First-principles data

* LaZnPb in P63mc: PBEsol density of states N(E) averaged over approximately E_F ± 0.2 eV 0.685 states/eV per atom
* ScMnPd6 in P4/mmm: r2SCAN magnetization M 0.59 μB per atom
* Tl3WO3F3 in R3: AM05 (remark: doubtful: it includes the strain energy of another functional's geometry) ΔE_f -1.95 eV per atom
* CuFe5Se8 in F-43m: r2SCAN (remark: doubtful: the cell isn't fully relaxed) density of states N(E) averaged over approximately E_F ± 0.4 eV 0.821 states/eV per atom, spin polarisation near the Fermi level -14.18 %, max. atomic spin moment m_s 3.463 μB
* TiPt3S3Te4Se in Cm, +2.4% biaxial strain in the (100) plane: rev-vdW-DF2 density of states N(E) averaged over approximately E_F ± 0.4 eV 0.359 states/eV per atom, E_strain 9.501 meV/atom, average of the two in-plane principal stresses (tension taken as positive) 2.754 GPa
* LiH3N3C3Se3Cl in R3m: PBEsol0 calculated direct band gap 3.066 eV
* TaAg in P4/nmm: BLYP density of states N(E) averaged over approximately E_F ± 0.2 eV 0.769 states/eV per atom, average electron speed at the Fermi level 4.342 10⁵ m/s
* GeSi13 in Cm, +1.6% axial strain in the [010] direction: r2SCAN electron effective mass m* 0.27 m0
* SrTa2V2O11 in Cm: rSCAN (remark: doubtful: it includes the strain energy of another functional's geometry) ΔE_f -2.99 eV per atom
* RbCrTe2O8 in P-3: vdW-DF2 (remark: doubtful: it relaxed to a cell whose proportions differ from the given one's by over 8%) ΔE_f -1.38 eV per atom
* Pb2MnGa2O6 in R-3m, at 5 GPa: MACE-MPA-0 (machine-learned potential) V/N 14.2 Å³ per atom
* Pb2SnSTe2 in I4/mmm, at 4.5 GPa: HSE06 lattice parameter along the a axis 4.360 Å, c-axis lattice parameter 18.31 Å, crystal density 7.828 g/cm³, nearest-neighbor distance averaged over all atoms 2.970 Å, d_min(Pb–first shell) 2.856 Å, distance from Pb to its farthest first-shell neighbor 3.215 Å
* SnGeSe in P4/nmm: WC (remark: doubtful: it includes the strain energy of another functional's geometry) ΔE_f -0.08 eV per atom
* Mg2ZnTe3 in Immm: r2SCAN+rVV10 V/N 25.1 Å³ per atom
* ordered AlP0.2As0.8 in R-3m, +3.6% strain along the [0001] axis, no transverse cell relaxation: vdW-DF-cx density of states N(E) averaged over approximately E_F ± 0.2 eV 0.353 states/eV per atom
* AuAg4 in I4/m: r2SCAN ΔE_f -0.05 eV per atom
* Cu2InGa4 in C2/m, +3% (100) biaxial strain: vdW-DF-cx density of states N(E) averaged over approximately E_F ± 0.2 eV 0.337 states/eV per atom
* In2Pb in Fm-3m: vdW-DF-cx ΔE_f 0.17 eV per atom
* La3TiSb5 in P63/mcm: PBEsol V/N 26.6 Å³ per atom
* P in Pm-3m, at 10 gigapascals: r2SCAN density of states N(E) averaged over approximately E_F ± 0.2 eV 0.271 states/eV per atom, average electron speed at the Fermi level 17.01 10⁵ m/s
* Mg2NiSe4 in Imma: PET-OMAD-S (machine-learned potential) K_0 58 GPa
* InBNSb in P3m1: PBEsol ΔE_f 0.34 eV per atom
* Zr5Ni2Rh in P-4m2: PBEsol calculated band gap 0.00 eV
* MoH3F3 in R3m, at 4 gigapascals: r2SCAN+D3(BJ) hole effective mass (harmonic mean over directions) 1.568 m0
* AgBi3S5 in C2/m, +3% biaxial strain in the (100) plane, other dimensions held: r2SCAN electron effective mass m* 0.29 m0
* zinc-blende MnTe: LDA (remark: not the ground state) K_0 32 GPa; vs experiment: MnTe (F-43m): bulk modulus 37 GPa (film, from Brillouin-scattering elastic constants)
* RuRhNiAg in Cmm2: LDA density of states N(E) averaged over approximately E_F ± 0.2 eV 1.478 states/eV per atom, average electron speed at the Fermi level 2.531 10⁵ m/s
* Mo3Pt5 in Pmm2: MEAM (force field) V/N 14.9 Å³ per atom
* Ag2CuSn2 in I4mm: r2SCAN+rVV10 V/N 19.5 Å³ per atom
* La6CuPdAl6Si4 in P-62m: PET-MAD-S 1.6 (machine-learned potential) K_0 66 GPa
* C26H17I2NO4 in P-1: DD-r2SCANH calculated direct band gap 5.220 eV
* ordered PbSnSe0.5Te1.5 in C2/m: LDA (remark: doubtful: it includes the strain energy of another functional's geometry) ΔE_f -0.32 eV per atom